Q: What does a model fitted to full electron-phonon transport (PBEsol, on bands fitted to HSE06's) give for CdI2-type HfS2 (carriers: electrons) (remark: not converged)?
A: The n-type PF_max (averaged over directions, model fitted to full electron-phonon matrix elements) is 13 μW/(cm K²).

Q: What does r2SCAN give for ScZr4B4C3 (P-3m1, #164)?
A: The electrical resistivity due to phonon scattering at 300 K in the direction of highest conductivity, calculated with r²SCAN is 13.01 μΩ cm, the resistivity anisotropy ρ_max/ρ_min (r2SCAN) is 1.63, the phonon-limited resistivity at 77 K from the Ziman formula (r2SCAN) is 0.62 μΩ cm, the r2SCAN phonon-limited TCR at 300 K is 0.527 % per K, the τ_Drude (300 K, r2SCAN) is 29.4 fs and the Drude plasma frequency calculated with r2SCAN is 3.34 eV.

Task: estimate the r²SCAN+rVV10 result for a (11-20)-oriented InNb3Te2I6 surface (P3m1, #156).
Answer: surface formation energy 0.36 J/m²

Q: What does r2SCAN give for a (010)-oriented Tl2Ag2HgZn3As4Se12 surface (P1, #1)?
A: The surface formation energy is 0.31 J/m².

Task: estimate the ensemble Monte Carlo (on r²SCAN's valleys corrected by HSE06) result for MgIn2SiP4 (I-42m, #121) (bands: hse06, direction: fastest, kelvin: 300, field: 100, length: 50).
Answer: electron vd,max 0.97 10⁷ cm/s, field required for 90% of maximum electron velocity 29 kV/cm, drop in electron drift velocity from its peak to its value at twice the peak field 3 %, electron drift velocity vd at E = 100 kV/cm 0.94 10⁷ cm/s, average electron energy at 100 kV/cm 0.211 eV and electron ⟨v⟩ over the first 50 nm travelled at F = 100 kV/cm 1.21 10⁷ cm/s

Experimentally, ZrB2 (P6/mmm) has a bulk modulus of 240.1 GPa (single crystal, 300 K, rectangular parallelepiped resonance).
Task: estimate the r2SCAN result for ZrB2 (Cmmm, #65).
Answer: bulk elastic modulus 245 GPa

Task: estimate the Boltzmann equation in r²SCAN+rVV10 result for VAsO3 (R-3, #148) (temperature: 300) (remark: without scattering by spins).
Answer: Tr(κL)/3 at 300 K from DFT (r2SCAN) and the Boltzmann transport equation 24.99 W m-1 K-1

Task: estimate the r2SCAN result for ZnAl4As4S (R3m, #160).
Answer: elastic shear modulus 43 GPa and elastic modulus 108 GPa

Q: What does r²SCAN+rVV10 give for Cd2(BF4)As (I-42d, #122)?
A: The V/N is 20.3 Å3/atom.

Q: What does HSE06 give for Ba3SrO4 (I4/mmm, #139)?
A: The V/N is 20.2 Å3/atom.

Q: What does r2SCAN give for Rb3O (P63/mcm, #193)?
A: The difference in reflectivity between polarization directions at a wavelength of 633 nm is 5 points.

Q: What does r²SCAN+U give for 2H-CuInO2?
A: The ΔHf is -1.42 eV/atom.

Task: estimate the r2SCAN result for MoSi2-type FeAl2.
Answer: V/N 12.7 Å3/atom

Task: estimate the r2SCAN result for Tb11CdAuGe11O42 (P-3m1, #164).
Answer: V/N 11.3 Å3/atom

Task: estimate the r2SCAN result for NaIn3S5 (Pbam, #55) (remark: without LO-TO splitting).
Answer: highest-frequency Γ mode without LO–TO splitting 327 cm-1

Task: estimate the r2SCAN result for a (021)-oriented Pd3CuZn5 surface (C2/m, #12).
Answer: surface formation energy 1.36 J/m²